K4CdP2 (R-3m) | PET-OMAD-S (machine-learned potential) (remark: without LO-TO splitting) | ω_max(Γ) 345 cm^-1; vs experiment: highest zone-centre phonon = 355 cm⁻¹ (powder, far-infrared absorption)
NiPtPd8Bi2 (C2/m), at 6 GPa | r2SCAN+SOC | electronic DOS in a window of about ±0.4 eV centered on the Fermi energy 0.788 states/eV per atom
KBrI2 (P63/mmc) | PBEsol | single-crystal elastic constant C11 6.43 GPa | single-crystal elastic constant C12 6.26 GPa | single-crystal elastic constant C13 7.21 GPa | single-crystal elastic constant C33 20.38 GPa | single-crystal elastic constant C44 0.46 GPa
Co2WSi3 (P-4m2) | PET-OMat-S (machine-learned potential) | lowest zone-centre optic mode frequency (negative when imaginary) 193.2 cm^-1
Ti3InAl2 (P4/mmm) | LDA | electronic DOS in a window of about ±0.2 eV centered on the Fermi energy 0.851 states/eV per atom
InGa2AsSb2 (Cm) | LAK (remark: doubtful: it includes the strain energy of another functional's geometry) | enthalpy of formation -0.31 eV/atom
Ti2ZnGa5 (Cmmm) | HSE06 | lowest zone-centre optic mode frequency (negative when imaginary) 78.80 cm^-1
ZrNiSi2 (P4/nmm) | PBEsol | atomic volume 14.9 Å³ per atom